DFT results

We ran PBEsol on ordered W₀.₅Mo₀.₅Si₂ in No. 65 (remark: without LO-TO splitting) and found that its highest zone-center phonon is 446 cm-1.

When the Na₂PtH₆ (1 1 0) surface in No. 225 (5.1 Å slab) is calculated with LDA, the computed smallest direct gap is 4.066 eV.

Experiment gives Ni (Fm-3m) a mean surface energy of 2.28 J/m² (solid-vapor surface). When the fcc nickel (1 1 1) surface (18.0 Å slab) is calculated with EAM (force field), the surface energy is 1.6 J/m2.

When ordered Hg₀.₄Zn₀.₆S₀.₈Se₀.₂ in No. 160 is calculated with PET-OMAD-S (machine-learned potential), the formation energy is -0.5 eV/atom.

We ran MACE-MPA-0+D3(BJ) (machine-learned potential) on a neutral missing oxygen atom (4-fold site) in CdSnO₃ (cadmium metastannate) in No. 155 (30-atom supercell, referenced to the pure elements) and found that its formation energy is 3.7 eV.

When a neutral missing gallium atom in ordered Sc₀.₆Ga₀.₄N in No. 12 (30-atom supercell, referenced to the pure elements) is calculated with PET-OMat-S (machine-learned potential), the formation energy is 4.6 eV.

We ran SevenNet-0+D3(BJ) (machine-learned potential) on a neutral missing sulfur atom (site 4 of 5) in ordered MoS₁.₂₅Se₀.₂₅Te₀.₅ in No. 156 (36-atom supercell, referenced to the pure elements) and found that its formation energy is 3.4 eV.

We ran PBEsol on neutral gallium on the indium site (site 2 of 3) in In₃Ga₄As₇ in No. 8 (simulation box of 42 atoms) and found that its computed gap between filled and empty levels is 0.000 eV.

When B substituting for Si (site 2 of 8) in GeSi2 in P1 (1 in 16) is calculated with PBE, the computed widest gap near the Fermi level is 0.246 eV and the computed gap between filled and empty levels is 0.000 eV.

We ran optB88-vdW on a sheet of WTe2 in Pmn21 (2 layers) and found that its density of states within about 0.2 eV of the Fermi level is 0.185 states/eV per atom.

We ran LDA on the ZnSiPAs (112̄0) surface in No. 160 (5.7 Å slab) and found that its work function is 5.5 eV.

Experimentally, Si (Fd-3m) has a volume of 20.02 Å³/atom (298 K, diffraction). When elemental silicon-I is calculated with PBEsol, the volume is 20 Å³/atom.

We ran AM05 on a germanium substitutional on gallium (site 1 of 2) in ordered Ga₀.₈Al₀.₂Bi in No. 8 (1/12 substitution) and found that its density of states within about 0.4 eV of the Fermi level is 0.126 states/eV per atom.

When the MgIn₂HfO₆ (112̄0) surface in No. 164 (7.0 Å slab) is calculated with r²SCAN, the ionization potential is 6.0 eV.

We ran PBEsol on the (110) surface of β-LiPb in Pm-3m (7.4 Å film) and found that its work function is 3.9 eV.

We ran LDA on a (101̄0) surface slab of Pd (palladium) (ca. 9 Å thick, outermost palladium exchanged for cobalt) and found that its work function is 5.2 eV.